Compound & Space group & System & experiment & Method & Remark & Result \\
\hline
M'-YTaO4 & - & at 10 GPa & YTaO4 (C2/c) at ambient pressure: optical gap 5.0 eV (single crystal, absorption edge from Tauc plots of polarized transmittance) & PBE & - & calculated minimum direct energy gap 4.423 eV \\
ordered Hf0.5Zr0.5N & #123 & - & - & PBE & - & electronic density of states near the Fermi level (within about 0.2 eV) 0.321 states/eV per atom; avg. Fermi velocity v_F 9.787 10⁵ m/s; Hill-averaged shear modulus G_H 153.8 GPa; Hill Young's modulus E_H 386.0 GPa; single-crystal elastic constant C11 460.5 GPa; single-crystal elastic constant C12 208.8 GPa \\
AlSb & #216 & on the lattice of GaSb & unstrained AlSb (F-43m): highest zone-centre phonon 319 cm⁻¹ (infrared reststrahlen reflectivity) & MACE-MPA-0 (machine-learned potential) & without LO-TO splitting & highest phonon wavenumber at q = 0 (without LO–TO splitting) 276 cm-1 \\
Zr2N2O & #139 & - & - & PBEsol & - & ΔE_f -2.38 eV per atom \\
Ta3CN2 & #187 & - & - & MACE-MPA-0 (machine-learned potential) & - & total energy with respect to the P-3m1-ordered phase -12.32 meV per atom \\
AgCrS2 & #160 & +1% biaxial strain in the (0001) plane & - & PET-OMat-S (machine-learned potential) & without LO-TO splitting & highest phonon wavenumber at q = 0 (without LO–TO splitting) 362 cm-1 \\
Cu4As2S & P4/mmm & - & - & PET-OMat-S (machine-learned potential) & - & ΔE_f 0.23 eV per atom \\
ZnGeSi2N4 & #82 & -3% uniaxial strain along [001] & - & PBEsol & - & average transverse strain 1.166 % \\
ZnPbS2 & #99 & - & - & rev-vdW-DF2 & - & ΔE_f -0.45 eV per atom \\
ordered Mg0.5Cd0.5S0.5Se0.5 & #156 & -2.4% biaxial strain in the (10-10) plane & - & PBE & - & c 6.703 Å; mass density 3.998 g/cc; average nearest-neighbor distance 2.529 Å; min. Cd–1NN distance 2.547 Å; longest center-to-vertex distance in the Cd coordination polyhedron 2.626 Å; strain perpendicular to the (10-10) plane 2.500 % \\
cubic CoSe2 & Pa-3 & -1% uniaxial strain along [111] & unstrained CoSe2 (Pa-3): volume 16.76 Å³/atom (diffraction) & PET-MAD-S 1.6 (machine-learned potential) & - & cell volume per atom 16.3 Å³ per atom \\
MoSiC2 & #115 & +2% biaxial strain in the (001) plane & - & PBE & - & electronic density of states near the Fermi level (within about 0.2 eV) 0.674 states/eV per atom; avg. Fermi velocity v_F 3.870 10⁵ m/s; average in-plane stress (σ_xx + σ_yy)/2 (tensile > 0) 5.313 GPa \\
3C-Ag & - & - & volume 17.06 Å³/atom (diffraction) & EAM (force field) & - & cell volume per atom 17.1 Å³ per atom \\
Zn5C2Te & #189 & -2% biaxial strain in the (0001) plane & - & BLYP+D3 & - & calculated energy gap 0.32 eV \\
Mg2FeB6 & C2/m & - & - & MACE-MPA-0 (machine-learned potential) & without LO-TO splitting & highest phonon wavenumber at q = 0 (without LO–TO splitting) 866 cm-1 \\
TiNbN2 & #156 & - & - & PBE & - & electronic density of states near the Fermi level (within about 0.2 eV) 0.705 states/eV per atom; avg. Fermi velocity v_F 2.833 10⁵ m/s \\